Calculated properties

Within r²SCAN+rVV10, Nb₂Mn₃Ge (space group R-3m) is found to have a formation energy per atom of -0.2 eV per atom.
MnCuGa (space group P6₃/mmc) (+1.6% (11-20) biaxial strain) was studied in PBEsol+DMFT, where its calculated electronic band gap equals 0.0 eV.
Within r2SCAN, RbK₂ScBr₆ (space group R3) (remark: doubtful) is found to have an effective mass of electrons of 5.57 mₑ.
Within PBEsol, MgTi₂Zr (space group P4mm) is found to have a basal-plane ρλ of 17.89 10⁻¹⁶ Ω m², a c-axis resistivity scaling figure of merit (ρ0λ) of 18.03 10⁻¹⁶ Ω m², a Poisson's ratio (Voigt–Reuss–Hill average) of 0.282, a longitudinal sound speed in the polycrystalline material of 5.493 km/s, a transverse wave speed cT in a polycrystalline solid of 3.026 km/s and a Debye temperature derived from elastic moduli of 374.1 K.
beta-HgS (+2% (001) biaxial strain) was studied in Stillinger-Weber (force field) (remark: without LO-TO splitting), where its highest phonon wavenumber at q = 0 (without LO–TO splitting) equals 345 cm^-1. Measurements on HgS (F-43m) find a highest zone-centre phonon of 177 cm⁻¹ (film, optical spectra).
Cd2Zn2SeS3 (space group C2) was studied in LDA, where its mean atomic volume equals 22 A^3/atom.
Within PBEsol, SrCaMgAsP (space group Cmc2₁) (remark: without LO-TO splitting) is found to have a highest phonon wavenumber at q = 0 (without LO–TO splitting) of 309 cm^-1.
V₂MoAu (space group P4/mmm) was studied in HSE06, where its D(E) averaged from about 0.2 eV below to about 0.2 eV above EF equals 0.824 states/eV per atom, its mean magnitude of the group velocity on the Fermi surface equals 3.364 10⁵ m/s, its arithmetic mean of the Voigt and Reuss shear moduli equals 57.65 GPa, its Young's modulus (Voigt–Reuss–Hill average) equals 158.8 GPa, its elastic stiffness constant C11 equals 326.9 GPa and its elastic stiffness constant C12 equals 174.5 GPa.